Crystal & Space group & System & Functional & Remark & Result & experiment \\
\hline
Co5Ni2Si2Ge2 & P3m1 & - & MACE-MPA-0 (machine-learned potential) & - & elastic constant C44 52.15 GPa; Poisson's ratio (Hill average) 0.351; longitudinal speed of sound in a polycrystal 5.774 km/s; transverse speed of sound in a polycrystal 2.763 km/s; elastic Debye temperature 405.9 K & - \\
Mn2InAl & P4/mmm & - & HSE06 & doubtful: it includes the strain energy of another functional's geometry & formation energy 0.15 eV/atom & - \\
CdI2-type SiS2 & - & - & optB88-vdW & - & volume 18.4 Å³/atom & SiS2 (I-42d): volume = 21.34 Å³/atom (diffraction) \\
Zr2Hf2Ge3 & C2/m & on the lattice of Zr2Ti2Ge3 & PBEsol & - & density of states within about 0.2 eV of the Fermi level 0.484 states/eV per atom & - \\
Fe7Ni & Pmmm & - & PBEsol & - & lattice constant a 2.805 Å; lattice constant b 3.953 Å; lattice constant c 7.920 Å; density 8.502 g/cm³; mean distance to the nearest neighbour 2.417 Å; shortest distance from Ni to its first shell of neighbours 2.424 Å & - \\
Sr4ZnCdPb4O2S12 & P-4 & - & HSE06 & - & calculated smallest direct gap 1.956 eV; shear modulus (Hill average) 17.97 GPa; Young's modulus (Hill average) 46.68 GPa; elastic constant C11 63.79 GPa; elastic constant C12 31.31 GPa; elastic constant C13 20.86 GPa & - \\
Fe3CoNi8 & Cmmm & +1.5% biaxial strain in the (001) plane & HSE06 & - & density of states within about 0.4 eV of the Fermi level 0.211 states/eV per atom; spin polarisation near the Fermi level 1.91 %; largest spin moment on one atom 3.479 μB; energy relative to the unstrained cell 3.445 meV/atom; mean in-plane stress, positive in tension 3.326 GPa & - \\
Na5NpO6 & C2/m & +1.5% biaxial strain in the (100) plane & HSE06 & - & calculated smallest direct gap 3.287 eV & - \\
MnPtSe3S & Pm & spins up-up-down & TASK & - & density of states within about 0.4 eV of the Fermi level 0.247 states/eV per atom; spin polarisation near the Fermi level 22.48 %; largest spin moment on one atom 3.634 μB & - \\
Mg5Ir6Al & Immm & - & PBEsol & - & volume 14.4 Å³/atom & - \\
Rh2MnIn & P4/mmm & spins 120° spiral & PBEsol & - & net magnetic moment 0.00 μB/atom & - \\
Pb3CdS4 & R-3m & on the lattice of Pb3CdSe4 & GW (G0W0 from r²SCAN) & - & calculated band gap 1.25 eV & - \\
WTa2S2Te4 & P3m1 & - & r²SCAN+D3(BJ) & - & volume 24.3 Å³/atom & - \\
TiSiO4 & Cmmm & - & MACE-MPA-0 (machine-learned potential) & - & volume 9.3 Å³/atom & - \\
Ga4AlBAs6 & P3m1 & - & SevenNet-0 (machine-learned potential) & - & volume 21.8 Å³/atom & - \\
Ti2RuNi2Pt5 & P4/mmm & - & PET-OMat-S (machine-learned potential) & - & bulk modulus 209 GPa & - \\
ErV2 & P6/mmm & - & MACE-MPA-0 (machine-learned potential) & doubtful: it relaxed to a cell whose proportions differ from the given one's by over 8% & lowest optical phonon at the zone centre (negative if imaginary) -107.8 cm⁻¹ & - \\
MoPd & Pmma & +4.5% biaxial strain in the (100) plane & PET-OMAD-S (machine-learned potential) & - & energy relative to the unstrained cell 66.37 meV/atom; mean in-plane stress, positive in tension 14.45 GPa & - \\
TaCo2 & Fd-3m & - & optB88-vdW & - & density of states within about 0.2 eV of the Fermi level 1.503 states/eV per atom; spin polarisation near the Fermi level -5.67 %; largest spin moment on one atom 0.130 μB & - \\
MgIrNiIn & F-43m & - & PET-OMat-S (machine-learned potential) & - & bulk modulus 135 GPa & - \\
Ta2Ni2Au & P4/mbm & - & r²SCAN & doubtful: it includes the strain energy of another functional's geometry & formation energy -0.19 eV/atom & - \\
CrNi2Al3 & P4/mmm & -2% biaxial strain in the (001) plane & r²SCAN & not the ground state & strain normal to the (001) plane 2.889 % & - \\
SrAg2GeS2Se2 & P21212 & - & r²SCAN & - & volume 24.3 Å³/atom & - \\
C8H6I4 & P-1 & at 4.5 GPa & LDA & - & hole mass (harmonic mean over directions) 0.799 m_e & - \\
AgAu4Sn & F-43m & - & PBEsol & - & volume 19.2 Å³/atom & - \\
Ca3Cu2Hg2P4 & P-3m1 & - & r²SCAN & - & volume 20.3 Å³/atom & - \\
RhCoRu2Ni2 & Cm & at 16 GPa & HSE06 & doubtful: the cell isn't fully relaxed & density of states within about 0.4 eV of the Fermi level 0.516 states/eV per atom; spin polarisation near the Fermi level 5.60 %; largest spin moment on one atom 2.223 μB & - \\
Sn2S3Se & C2/m & - & TM & doubtful: it includes the strain energy of another functional's geometry & energy relative to the P-1 order -0.981 meV/atom & - \\
C5BCl2MnO5 & Fdd2 & at 2 GPa & r²SCAN+rVV10 & doubtful & hole mass (harmonic mean over directions) 6.735 m_e & - \\
Cu2HgGeTe4 & Ama2 & - & PET-MAD-S 1.6 (machine-learned potential) & - & shear modulus (Hill average) 15.49 GPa; Young's modulus (Hill average) 41.87 GPa; highest zone-centre vibration of the computed cell 198.5 cm⁻¹; energy relative to the I-42m order 55.25 meV/atom; Poisson's ratio (Hill average) 0.351; longitudinal speed of sound in a polycrystal 3.220 km/s & - \\
CHP5O3 & Cc & - & rVV10 & doubtful & hole mass (harmonic mean over directions) 1.349 m_e & - \\
RbUO3Cl & P21/m & +3% uniaxial strain along [100] & r²SCAN & doubtful: two programs disagree under PBEsol & lattice constant c 8.551 Å & RbUO3Cl (P21/m): a = 7.36, b = 4.113, c = 8.556 Å (single crystal, 296 K, single-crystal X-ray diffraction, on the paper's own axes) \\